First-principles data

With DFT (PBE), we obtain for the (11-20) ordered Mg0.75Zn0.25O surface in R-3m, no. 166 (6.0 Å film) a surface energy of 1.84 J/m². Calculations on AlBiO3 in P4mm, no. 99 with DFT (PBEsol) yield a volume of 11.7 Å³ per atom. With DFT (PBE), we obtain for BiLi2NbO6 in R-3, no. 148 a static dielectric constant of 45.2. Calculations on V_In^{0} in BInP2 in R3m, no. 160 (28-atom cell, from the pure elements) with PET-OMAD-S (machine-learned potential) yield a formation energy of -0.32 eV. Calculations on a sheet of diantimony tritelluride in R-3m, no. 166 (2 layers) with PBE+D3(BJ) yield an ionization energy of 4.64 eV. Calculations on a neutral Cr vacancy in CuAlCr4S8 in I-4m2 (28-atom cell) with DFT (PBE) yield a mean outward shift of the defect site's first shell of neighbours of 0.074 Å and a largest shift of a host atom of 0.184 Å. Calculations on Al4Co in R-3m, no. 166 with rSCAN yield a density of states within about 0.4 eV of the Fermi level of 0.447 states/eV per atom, a spin polarisation near the Fermi level of -20.57 % and a largest spin moment on one atom of 1.044 μB. With PET-OMat-S (machine-learned potential), we obtain for the (001) surface of beta-TaNO in P21/c (7.7 Å film) a surface energy of 1.68 J/m². Calculations on the (010) B2FeNi surface in Amm2, no. 38 (5.7 Å film) with DFT (PBEsol) yield a mean distance to the nearest neighbour of 1.906 Å, a distance between the film's outermost nuclei of 4.171 Å and a shortest distance between two atoms of 1.751 Å. Calculations on V_W^{0} in 2H-tungsten(IV) selenide in P6_3/mmc, no. 194 (24-atom cell) with DFT (LDA) (remark: doubtful) yield a net spin moment of the cell of 0.003 μB. With PBE+D3(BJ), we obtain for the (001) ordered Sn0.5Si0.5O2 surface in P-42_1m, no. 113 (11.9 Å film) an ionization energy of 5.27 eV. With PBE+D3(BJ), we obtain for a (11-20) film of As2MgSn (about 9 Å thick (on the ordered crystal's own axes), with Bi for the outermost As) an electron affinity of 4.35 eV. Calculations on the (110) surface of CsKSe in F-43m (14.2 Å film) with revTPSS yield an ionization energy of 3.32 eV. Calculations on a neutral Ta interstitial in TaNbW2Se8 in P-6m2 (36-atom cell) with LAK yield a density of states within about 0.4 eV of the Fermi level of 0.364 states/eV per atom. Calculations on the (0001) rhombohedral yttrium oxide fluoride surface in R-3m, no. 166 (12.5 Å film) with DFT (PBE) yield an ionization energy of 6.09 eV. Calculations on HfNi2Si2 in I4/mmm, no. 139 with DFT (PBEsol) yield a lattice constant a of 3.711 Å, a lattice constant c of 9.604 Å, a density of 8.840 g/cm³, a mean distance to the nearest neighbour of 2.365 Å and a shortest distance between two atoms of 2.240 Å. Calculations on a sheet of tin(II) oxide with DFT (PBEsol) yield a lattice constant a of 3.781 Å and a height between the outermost atoms of 2.356 Å. Calculations on Mg_Ti (site 1 of 3) in Si4TaTi3 in Pmmm, no. 47 (1 in 12) with DFT (PBE) yield a density of states within about 0.4 eV of the Fermi level of 0.578 states/eV per atom. Calculations on ordered Ga0.25Al0.75Sb0.25As0.75 in Amm2, no. 38 with r2SCAN+D3(BJ) yield a hole mass (harmonic mean over directions) of 0.221 m_e. Calculations on ordered LaAl0.5Ga0.5O3 in R-3, no. 148 with DFT (r2SCAN) (remark: doubtful: it includes the strain energy of another functional's geometry) yield a formation energy of -3.35 eV per atom. With DFT (r2SCAN), we obtain for a neutral Ti vacancy in Ba2ZrTiO6 in Fm-3m (40-atom cell, from the pure elements) a formation energy of 16.48 eV. With r2SCAN+D3(BJ), we obtain for wurtzite gallium mononitride an elastic constant C44 of 98.19 GPa, a Poisson's ratio (Hill average) of 0.260, a longitudinal speed of sound in a polycrystal of 7.576 km/s, a transverse speed of sound in a polycrystal of 4.313 km/s and an elastic Debye temperature of 636.5 K. Experimentally, it has a C44 of 98 GPa (wurtzite, single crystal, 303 K, resonant ultrasound spectroscopy with laser-Doppler interferometry), a Poisson's ratio of 0.255 (isotropic average of measured elastic constants), a longitudinal speed of sound of 7.8 km/s (from the single-crystal elastic constants), a transverse speed of sound of 4.444 km/s (single crystal, average of measured single-crystal elastic constants) and a Debye temperature of 608 K. With DFT (LDA), we obtain for a neutral S-on-Se antisite in a sheet of In2SeS (36-atom cell, from the pure elements) a formation energy of -0.27 eV. Calculations on Be3Te2S in Cc with PET-MAD-S 1.6 (machine-learned potential) yield an energy of mixing from BeS and BeTe in the F-43m structure of 59.32 meV/atom. Calculations on the (110) rocksalt cadmium monosulfide surface (5.7 Å film) with hybrid DFT (HSE06) yield a work function of 5.25 eV. In experiments on CdS (P63mc), the work function is 4.7 eV. Calculations on ordered LuTa0.5Nb0.5O4 in P2, no. 3 with DFT (PBEsol) yield a mean electronic relative permittivity of 4.988 and a long-wavelength refractive index (mean over directions) of 2.233. With DFT (PBEsol), we obtain for Zn_Si in ordered NiGe0.5Si0.5 in P2_1/m, no. 11 (1 in 8) a lattice constant a of 5.266 Å, a lattice constant b of 3.328 Å, a lattice constant c of 5.711 Å, a mean distance from the doped site to its 6 nearest neighbours of 2.437 Å and a change in volume per atom of 0.385 %. With DFT (PBE), we obtain for the (11-20) ordered AgGa0.5Al0.5O2 surface in P-3m1, no. 164 (7.4 Å film) a mean distance to the nearest neighbour of 1.938 Å, a distance between the film's outermost nuclei of 6.257 Å and a shortest distance between two atoms of 1.782 Å. With DFT (PBE), we obtain for the (11-20) CNNb2 surface in P3m1, no. 156 (6.5 Å film) a density of states within about 0.2 eV of the Fermi level of 0.532 states/eV per atom. Calculations on AlGaInP3 in P3m1, no. 156 with DFT (PBE) yield a computed smallest direct gap of 1.013 eV. Calculations on MoSeTe in P-6m2, no. 187 with PBE+D3(BJ) yield a lattice constant a of 3.378 Å and a lattice constant c of 13.18 Å. With DFT (PBEsol), we obtain for the (010) MgSi surface in P-1, no. 2 (5.8 Å film) a surface energy of 0.79 J/m².